Calculated properties

| Formula | Symmetry | System | Method | Remark | Result | observed |
|---|---|---|---|---|---|---|
| Al3InNP2As | Pm | - | TPSS | doubtful: it includes the strain energy of another functional's geometry | formation energy from the elements -0.46 eV per atom | - |
| Ti2Pt2GeSi | P-4m2 | (001) biaxial strain, ε = +2.4% | r2SCAN meta-GGA | - | strain energy per atom 12.60 meV atom⁻¹; average in-plane stress (tensile positive) 4.945 GPa | - |
| LuWO4 | P2/c | under 5 GPa pressure | BEEF-vdW | - | N(E) within ~0.4 eV of E_F 0.467 states/eV per atom | - |
| Au2MgSiSe2Te2 | C2 | on the lattice of Au2CdSiSe2Te2 | GGA-PBEsol | doubtful | low-frequency dielectric constant 15.6 | - |
| Ca2ScNbO6 | Fm-3m | - | GGA-PBEsol | - | average volume per atom 12.7 Å³ per atom | - |
| LaGa3 | Pmmn | - | r2SCAN meta-GGA | - | formation energy from the elements -0.58 eV per atom | - |
| Ag2CaPbCl6 | R3 | - | MACE-MPA-0 (machine-learned potential) | - | formation energy from the elements -1.36 eV per atom | - |
| AcScSO6 | P312 | - | r2SCAN+D3(BJ) | - | harmonic mean of the directional hole effective masses 1.236 m_0 | - |
| LaY2In | P4/mmm | - | GGA-PBEsol | - | average volume per atom 29.1 Å³ per atom | - |
| BaSrZn2SiAl | P3m1 | - | r2SCAN meta-GGA | - | formation energy from the elements -0.35 eV per atom | - |
| SrLaPS | R3m | - | GGA-PBEsol | - | average volume per atom 27.0 Å³ per atom | - |
| CdGePBi | I2_12_12_1 | - | BEEF-vdW | - | formation energy from the elements 0.10 eV per atom | - |
| ZnInAlS4 | I-4 | (100) biaxial strain, ε = -1.5% | r2SCAN meta-GGA | - | lattice parameter c 10.26 angstrom; theoretical density 3.554 g/cm^3; average nearest-neighbor distance 2.296 angstrom; shortest bond length from Zn to its first coordination sphere 2.336 angstrom; longest Zn–neighbour distance in the first coordination sphere 2.338 angstrom; strain along the (100) plane normal 1.586 % | - |
| Ni8Ga | I4/mmm | - | r2SCAN+rVV10 | - | formation energy from the elements -0.10 eV per atom | - |
| TaPt | P4/nmm | - | PET-OMAD-S (machine-learned potential) | - | compression modulus 242 GPa | - |
| Rb3InI4 | Cmmm | - | GGA-PBEsol | - | Voigt–Reuss–Hill shear modulus 5.50 GPa; VRH Young's modulus 14.41 GPa; isotropic Poisson ratio (VRH) 0.311; speed of sound (longitudinal, polycrystalline) 2.253 km s⁻¹; transverse sound velocity v_t of the polycrystalline aggregate 1.180 km s⁻¹ | - |
| MgCd3Hg2Te6 | P3m1 | +3.6% uniaxial deformation along [1-100] | r2SCAN meta-GGA | - | ⟨ε_⊥⟩ -1.188 % | - |
| BaVO2 | R-3m | - | GGA-PBEsol | not the ground state | lowest optical phonon frequency at Γ (imaginary shown as negative) 125.7 cm⁻¹ | - |
| rock salt InN | - | (110) biaxial strain, ε = -0.8% | HSE06 hybrid DFT | without LO-TO splitting | ω_max(Γ) 310 cm⁻¹ | InN (F-43m): highest zone-centre phonon 457 cm⁻¹ (film, Raman scattering) |
| Ca2PbBr6 | C2/m | - | G0W0+BSE | - | ground-state direct-exciton binding energy 0.651 eV; photon energy of the first optically allowed exciton resonance 4.372 eV; n at 589 nm including e–h interaction 2.063 | - |
| AlPbO3 | P-31m | - | MS-B86bl | - | average volume per atom 15.4 Å³ per atom | - |
| B1 YN | - | (001) biaxial strain, ε = +0.5% | vdW-DF | - | lowest optical phonon frequency at Γ (imaginary shown as negative) 151.5 cm⁻¹ | - |
| PtNi3Se6 | R3 | - | HSE06 hybrid DFT | - | formation energy from the elements -0.28 eV per atom | - |
| Fr2Li3Cl5 | C2/m | - | HSE06 hybrid DFT | - | theoretical E_g 6.05 eV | - |